First-principles data

DFT-PBE run on ordered Ba0.5Sr0.5ZrO3 (I-42m, #121), (100) slab, 5.9 Å film finished: VBM depth below vacuum = 4.98 eV
PBE+D3(BJ) run on BiSbSe2Te (R3m, #160), two-dimensional (2D) nanosheet, 2 layers finished: VBM depth below vacuum = 5.29 eV
DFT-PBEsol run on MgN2Sn (R3m, #160), (11-20) slab, 3.4 Å film finished: VBM depth below vacuum = 5.43 eV
DFT-PBEsol run on Al2O3, (0001) film, about 9 Å thick finished: VBM depth below vacuum = 6.66 eV
DFT (LDA) run on monoclinic LaO4Ta (P2_1/c, #14), (001) slab, 3.8 Å film finished: VBM depth below vacuum = 6.21 eV
vdW-DF-cx run on CdHgSSe (P3m1), (11-20) surface, 6.5 Å film finished: VBM depth below vacuum = 5.86 eV
HSE06@PBE run on GaP, (110) slab, 3.9 Å film finished: VBM depth below vacuum = 6.07 eV; vs experimental value: ionisation energy = 5.95 eV ((110) face)
DFT-PBE run on AlC2V (R3m, #160), (11-20) slab, 6.5 Å film finished: VBM depth below vacuum = 4.44 eV
SCAN run on ordered In0.75Ga0.25N (Cm, #8), (010) slab, 3.4 Å film finished: VBM depth below vacuum = 5.57 eV
WC run on SnSi2 (Imm2), (010) surface, 12.4 Å film, hydrogen-capped finished: VBM depth below vacuum = 4.41 eV
DFT (LDA) run on CdO3Sn, thin (0001)-oriented layer, about 15 Å thick (on the ordered crystal's own axes), with Zn for the outermost Cd finished: VBM depth below vacuum = 7.28 eV
DFT-PBEsol run on beta-N4Sn3, (0001) slab, 6.9 Å film finished: VBM depth below vacuum = 5.29 eV; vs experimental value: N4Sn3 (Fd-3m): ionisation energy = 5.9 eV (film)
DFT (LDA) run on CsI3 (Pnma, #62), (001) slab, 10.1 Å film finished: VBM depth below vacuum = 6.09 eV
LAK run on trigonal F6Li2Zr, (10-10) slab, 17.2 Å film finished: VBM depth below vacuum = 9.38 eV
HSE06@PBE run on S2SeZn3 (Imm2, #44), (100) slab, 7.6 Å film finished: VBM depth below vacuum = 6.64 eV
DFT-r2SCAN run on ordered W0.5Mo0.5SeTe (Pm, #6), two-dimensional (2D) nanosheet, 3 layers (remark: doubtful) finished: VBM depth below vacuum = 5.06 eV
PBEsol+D3(BJ) run on 2H-CdI2, two-dimensional (2D) nanosheet, 2 layers finished: VBM depth below vacuum = 6.11 eV
HSE06@PBE run on chalcopyrite As2MgSn (I-42d, #122), (110) slab, 10.8 Å film finished: VBM depth below vacuum = 5.53 eV
DFT (LDA) run on Al3AsNP (P3m1, #156), (11-20) slab, 7.3 Å film finished: VBM depth below vacuum = 5.47 eV
DFT-PBEsol run on ordered PbSe0.8Te0.2 (R-3m, #166), (11-20) slab, 8.7 Å film finished: VBM depth below vacuum = 4.76 eV
DFT-HSE06 run on β-HgS (F-43m), (110) surface, 4.2 Å film finished: VBM depth below vacuum = 6.09 eV; vs experimental value: HgS (phase not stated): ionisation energy = 5.9 eV (photoelectric threshold)
DFT (LDA) run on antifluorite Li2S (Fm-3m, #225), (111) slab, 16.4 Å film finished: VBM depth below vacuum = 4.79 eV
HSE06@PBE run on ordered Cd0.5Zn0.5Se (R3m, #160), (11-20) slab, 6.2 Å film finished: VBM depth below vacuum = 6.25 eV
B3LYP run on Bi2SnTe4, two-dimensional (2D) nanosheet finished: VBM depth below vacuum = 5.33 eV
DFT-HSE06 run on HfO4Si (P6_3mc, #186), (10-10) slab, 5.1 Å film finished: VBM depth below vacuum = 8.77 eV
PBE+D3(BJ) run on H2O6P2Zr (P-3m1, #164), two-dimensional (2D) nanosheet, 2 layers finished: VBM depth below vacuum = 6.54 eV
DFT-PBEsol run on BiNbTe4 (Pmn21), (100) surface, 7.6 Å film finished: VBM depth below vacuum = 4.84 eV
r²SCAN+rVV10 run on Ga2InSb3Se6Te3, two-dimensional (2D) nanosheet (remark: doubtful) finished: VBM depth below vacuum = 4.60 eV
RPBE run on ferroelectric orthorhombic HfO2, (100) slab, 10.4 Å film finished: VBM depth below vacuum = 6.99 eV
r²SCAN+rVV10 run on GeSi5 (P3m1, #156), (11-20) slab, 3.9 Å film, hydrogen-capped finished: VBM depth below vacuum = 5.20 eV
DFT-PBE run on PbSbAsO6 (P312), (11-20) surface, 10.4 Å film finished: VBM depth below vacuum = 7.20 eV
DFT-PBE run on ordered CuCl0.5I0.5 (Pmc2_1, #26), (010) slab, 21.0 Å film finished: VBM depth below vacuum = 4.77 eV